Task: estimate the r2SCAN result for MnNa$_3$Sb$_2$ (I$\bar{4}$2d).
Answer: formation energy per atom -0.4 eV per atom

Q: What does r2SCAN give for CaEu$_4$N$_3$ (R3m)?
A: The density is 6.35 g/cm^3, the ΔE vs. competing phases is -10 meV atom⁻¹, the E$_{coh}$ per atom is 4.15 eV per atom and the total DOS at the Fermi energy is 0.90 per eV per atom.

Q: What does r2SCAN give for H$_5$K$_3$Mn (I4/mcm)?
A: The density is 1.79 g/cm^3, the ΔE vs. competing phases is -5 meV atom⁻¹ and the E$_{coh}$ per atom is 2.18 eV per atom.

Task: estimate the r2SCAN result for ScW3OsB5 (Cmcm) (no spin).
Answer: density 13.31 g/cm^3, E$_{coh}$ per atom 7.16 eV per atom and total DOS at the Fermi energy 0.41 per eV per atom

Task: estimate the r2SCAN+rVV10 result for BrIN$_2$Sr$_4$ (R$\bar{3}$m).
Answer: formation energy per atom -1.5 eV per atom

Task: estimate the r2SCAN result for CGd$_3$Tl (Pm$\bar{3}$m).
Answer: bulk modulus K 76 GPa

Task: estimate the r2SCAN+rVV10 result for BaCrO3 (P63/mmc).
Answer: average volume per atom 13 A^3/atom

Task: estimate the PBE result for CsF$_6$Pb$_2$Tl (Fm$\bar{3}$m).
Answer: net magnetic moment μ 0.0 μ_B/atom

Task: estimate the r2SCAN result for Na4Au3 (P6/mmm).
Answer: net magnetic moment μ 0.0 μ_B/atom

Q: What does r2SCAN give for BiFeO$_3$ (P2/c)?
A: The highest magnetic moment on any atom is 3.46 μB, the saturation magnetisation μ_0M_s is 0.00 T and the E(lowest non-FM order) − E(FM) is -373 meV per magnetic atom.
When BiFeO3 (R3c) is measured, the ordered moment is 3.75 μB (for Fe). When BiFeO3 (rhombohedral, R3c) is measured, the saturation magnetisation is 0.00616 T (film, weak ferromagnetism, from M-H loop).

Task: estimate the r2SCANh result for Ca2YNbO6 (R3).
Answer: calculated smallest direct gap 5.33 eV and density 4.44 g/cm^3

Task: estimate the r2SCAN result for brannerite CdO$_6$V$_2$.
Answer: average volume per atom 12 A^3/atom
Experiment gives it a volume of 12.01 Å³/atom (diffraction).

Q: What does r2SCAN give for CsRbBr2 (R-3m)?
A: The formation energy per atom is -2.0 eV per atom.

Task: estimate the r2SCAN+U result for Lu$_2$Mn$_7$O$_{10}$ (Cmc2$_1$) (remark: the magnetic order is undecided).
Answer: highest magnetic moment on any atom 4.24 μB, saturation magnetisation μ_0M_s 0.27 T and E(lowest non-FM order) − E(FM) -56 meV per magnetic atom

Task: estimate the r2SCAN+rVV10 result for AuK$_2$RbSi$_4$ (Pmmn).
Answer: density 3.37 g/cm^3, ΔE vs. competing phases -5 meV atom⁻¹ and E$_{coh}$ per atom 3.42 eV per atom

Q: What does r2SCAN give for Cl$_4$SrZn (I4$_1$/a)?
A: The net magnetic moment μ is 0.0 μ_B/atom.

Q: What does PBE give for ReV$_3$ (Pm$\bar{3}$n)?
A: The average volume per atom is 14 A^3/atom.

Task: estimate the r2SCAN result for As$_2$MnV (Pmc2$_1$).
Answer: highest magnetic moment on any atom 3.53 μB, saturation magnetisation μ_0M_s 0.00 T and magnitude of the spin polarisation of the Fermi-level density of states 0.0 %

Q: What does r2SCAN+U give for F$_3$FeRb (Cmmm)?
A: The density is 4.54 g/cm^3 and the ΔE vs. competing phases is 6 meV atom⁻¹.

Q: What does HSE06+D3 give for LuBr3 (P63/mmc)?
A: The calculated energy band gap is 3.7 eV.

Q: What does r2SCAN give for NaCuFe2O4 (P21)?
A: The density is 3.87 g/cm^3, the ΔE vs. competing phases is 68 meV atom⁻¹ and the E$_{coh}$ per atom is 4.66 eV per atom.

Q: What does r2SCAN give for Au$_2$BiK (P6$_3$/mmc) (treated as non-magnetic)?
A: The calculated energy band gap is 0.0 eV.

Q: What does HSE06 give for Be$_2$MgSe$_3$ (Cmc2$_1$)?
A: The calculated energy band gap is 4.1 eV.

Q: What does r2SCAN give for KNiO (I4/mmm)?
A: The highest magnetic moment on any atom is 0.85 μB, the saturation magnetisation μ_0M_s is 0.20 T and the E(lowest non-FM order) − E(FM) is -2 meV per magnetic atom.